Calculated properties

Ta2CoB2 (P4/mbm) by r2SCAN => rigidity modulus 184 GPa, Young's modulus 452 GPa
Ba2O3Rb2 (R-3m, No. 166) by r2SCAN => rigidity modulus 10 GPa, Young's modulus 25 GPa
MgAl2Se2S2 (R-3m) by r2SCAN => rigidity modulus 17 GPa, Young's modulus 41 GPa
CrFeO3 (R3c, No. 161) by r2SCAN => rigidity modulus 105 GPa, Young's modulus 272 GPa
HfN6Ta3 (P21/m, No. 11) by r2SCAN => rigidity modulus 150 GPa, Young's modulus 386 GPa
O6Sc3Y (P21/m, No. 11) by r2SCAN => rigidity modulus 91 GPa, Young's modulus 235 GPa
MgZr(PO4)2·4H2O (P-1, No. 2) by r²SCAN+rVV10 => rigidity modulus 32 GPa, Young's modulus 76 GPa
Bi7In8Sb (F-43m, No. 216) by r²SCAN+rVV10 => rigidity modulus 17.3 GPa, Young's modulus 45 GPa
Ge3Y (Cmcm, No. 63) by PBEsol => rigidity modulus 57 GPa, Young's modulus 139 GPa
C14 Co2Nb by r2SCAN => rigidity modulus 44 GPa, Young's modulus 122 GPa; vs observed: Co2Nb (Fd-3m): Young's modulus = 290 GPa (nanoindentation)
InNb6Pt (Pm-3, No. 200) by r2SCAN => rigidity modulus 72 GPa, Young's modulus 192 GPa
CrO6PdSb (P42nm, No. 102) by r²SCAN+U => rigidity modulus 90 GPa, Young's modulus 238 GPa
BiInS2 (P21/m) by r2SCAN => rigidity modulus 15 GPa, Young's modulus 41 GPa
V3Zn2N (P4132) by r2SCAN => rigidity modulus 136 GPa, Young's modulus 336 GPa
BaSe2O5 (P21/c) by r2SCAN => rigidity modulus 20 GPa, Young's modulus 52 GPa
Sc3SnB (Pm-3m) by r²SCAN+rVV10 => rigidity modulus 76.3 GPa, Young's modulus 178 GPa
rock-salt barium sulfide (Fm-3m, No. 225) by r²SCAN+rVV10 => rigidity modulus 27 GPa, Young's modulus 67 GPa
CdTe3Zn2 (Cc, No. 9) by r²SCAN+rVV10 => rigidity modulus 20 GPa, Young's modulus 54 GPa
1:2 ordered perovskite barium calcium tantalate by r2SCAN => rigidity modulus 83 GPa, Young's modulus 206 GPa
AgNa2P (Cmcm, No. 63) by r2SCAN => rigidity modulus 19 GPa, Young's modulus 48 GPa
PtIn6Ga2O8 (Fm-3m) by r2SCAN => rigidity modulus 59 GPa, Young's modulus 157 GPa
Na2O8S2Sr (R-3m, No. 166) by r2SCAN => rigidity modulus 16 GPa, Young's modulus 44 GPa
TiV3 (P4/nmm, No. 129) by revTPSS => rigidity modulus 27 GPa, Young's modulus 78 GPa
YIrGe2 (Immm) by r2SCAN => rigidity modulus 61 GPa, Young's modulus 158 GPa
Fe2Pt (I4/mmm, No. 139) by r2SCAN => rigidity modulus 38 GPa, Young's modulus 107 GPa
In8BiAs7 (F-43m) by r²SCAN+rVV10 => rigidity modulus 26 GPa, Young's modulus 68 GPa
pyrite-type magnesium ditelluride by r2SCAN => rigidity modulus 25 GPa, Young's modulus 63 GPa
L21 Co2GaTa by r2SCAN => rigidity modulus 107 GPa, Young's modulus 276 GPa
Ti2NbSi (P42/n) by PBEsol => rigidity modulus 62 GPa, Young's modulus 164 GPa
Ti6PtIn (Fm-3m) by r2SCAN => rigidity modulus 34 GPa, Young's modulus 93 GPa
Ga7Ni2Y3 (Cmmm, No. 65) by r2SCAN => rigidity modulus 55 GPa, Young's modulus 139 GPa
Mg8PdPt2 (Immm, No. 71) by r2SCAN => rigidity modulus 32 GPa, Young's modulus 84 GPa